First-principles data

MgSc2CAs (space group P4/mmm, #123), in the MgSc2CSb lattice; DFT-r2SCAN (remark: without LO-TO splitting); highest optical phonon frequency at Γ: 584 1/cm
SrCaMgS3 (space group C2/c, #15); DFT-HSE06; lowest zone-center optical phonon frequency (negative if imaginary): -88.32 1/cm
MgGeN2 (space group R-3m, #166), uniaxially strained by +1% along [11-20]; PBEsol+D3; atomic volume: 9.6 Å^3/atom
MgZn5S4Se2 (space group P3m1), -1% biaxial strain in the (0001) plane; MACE-MPA-0 (machine-learned potential); atomic volume: 21.6 Å^3/atom
Cd2HgZnTe4 (space group P-4m2, #115); DFT-r2SCAN (remark: without LO-TO splitting); highest optical phonon frequency at Γ: 172 1/cm
Nb5Ni (space group Cmmm, #65), (001) biaxial strain, ε = +2%; DFT-PBEsol; DOS within ~0.2 eV of EF: 1.032 states/eV per atom; strain energy Es: 10.94 meV per atom; mean in-plane stress σ∥ (positive = tensile): 5.103 GPa
Sc4SnO8 (space group C2/m, #12); SevenNet-l3i5 (machine-learned potential); bulk modulus: 107 GPa
CsCaI3 (space group Cmcm, #63); SG4 (remark: doubtful: it includes the strain energy of another functional's geometry); ΔHf: -1.68 eV per atom
InAl2P2Sb (space group I-4m2, #119); DFT-PBEsol; orientationally averaged effective hole mass (harmonic average): 0.207 m0; Hill shear modulus: 34.75 GPa; E_VRH: 88.92 GPa; C11: 121.7 GPa; C12: 28.95 GPa
RbZn4P2Bi (space group R-3m, #166); r²SCAN+SOC (remark: doubtful: it includes the strain energy of another functional's geometry); ΔHf: -0.24 eV per atom
Ca3NbO4 (space group P2/c, #13), in the Ca3VO4 lattice; SevenNet-l3i5 (machine-learned potential); lowest zone-center optical phonon frequency (negative if imaginary): -179.0 1/cm
Ba4CuAu (space group P2/m, #10); r²SCAN+rVV10; atomic volume: 40.0 Å^3/atom
Rb2AuBr (space group R-3m, #166); DFT-r2SCAN; density: 4.434 g/cm3; nearest-neighbor distance averaged over all atoms: 3.466 angstrom; unit-cell parameter a: 4.893 angstrom; cell parameter along the c axis: 24.26 angstrom; Br-site bond length averaged over the 6 nearest neighbours: 3.458 angstrom
WAu2Ag (space group P4/mmm, #123); r²SCAN+SOC; DOS within ~0.2 eV of EF: 0.533 states/eV per atom; mean Fermi speed: 5.030 10⁵ m/s
AgSiP (space group R3m); vdW-DF3-opt2; atomic volume: 20.6 Å^3/atom
KAl2NbO6 (space group R3); MACE-MPA-0 (machine-learned potential); Hill shear modulus: 52.49 GPa; E_VRH: 137.2 GPa; C11: 261.5 GPa; C12: 120.3 GPa; C13: 27.69 GPa; C33: 215.4 GPa
Sr2In2O2Te3 (space group C2/m); SevenNet-l3i5 (machine-learned potential); ΔHf: -1.41 eV per atom
Ba2ScFeO6 (space group Fm-3m, #225); DFT-HSE06 (remark: not the ground state; without LO-TO splitting); highest optical phonon frequency at Γ: 703 1/cm
TlCu3SeS (space group C2/m, #12); DFT-r2SCAN; ΔHf: -0.27 eV per atom
In2AlGaP2Sb2 (space group Cm, #8); PET-OMAD-S (machine-learned potential); bulk modulus: 56 GPa
MoSi2-type Au2Al, (110) biaxial strain, ε = +2%; mBEEF; DOS within ~0.2 eV of EF: 0.222 states/eV per atom; mean Fermi speed: 12.14 10⁵ m/s; mean in-plane stress σ∥ (positive = tensile): 3.314 GPa
LiHg2TlSe2S2 (space group C2, #5); DFT-PBEsol; isotropic aggregate VS: 1.416 km s⁻¹; Debye temperature derived from elastic moduli: 160.1 K
BaRaPb2F8 (space group P4/mmm, #123); TASK; effective mass of electrons: 0.61 m0
In3Ga2As4P (space group R3m, #160); DFT-PBEsol; bulk modulus: 62 GPa
Cu3SbS2Te2 (space group Cmm2, #35), in the Cu3VS2Te2 lattice; PET-OMat-S (machine-learned potential) (remark: without LO-TO splitting); highest optical phonon frequency at Γ: 262 1/cm
MnFeSi8 (space group Cmmm); PET-OMat-S (machine-learned potential); isotropic aggregate VS: 3.717 km s⁻¹; Debye temperature derived from elastic moduli: 507.7 K
WPt2 (space group I4/mmm, #139); TPSS; DOS within ~0.2 eV of EF: 0.580 states/eV per atom; mean Fermi speed: 2.296 10⁵ m/s
WRu4Al3 (space group I4/mmm, #139); DFT-PBEsol; bulk modulus: 252 GPa
ZnCdS2 (space group P-4m2); TPSS; atomic volume: 22.9 Å^3/atom
VCoSi (space group F-43m, #216); MS2; atomic volume: 13.0 Å^3/atom [expt.: VCoSi (Pnma): volume 12.23 Å³/atom (293 K, diffraction)]
RuAg (space group Pmma, #51); r²SCAN+rVV10; atomic volume: 15.4 Å^3/atom
C15 NbCo2 (space group Fd-3m), +3% uniaxial strain along [111]; r²SCAN+SOC; atomic volume: 12.6 Å^3/atom [expt.: unstrained NbCo2 (Fd-3m): volume 12.95 Å³/atom (diffraction)]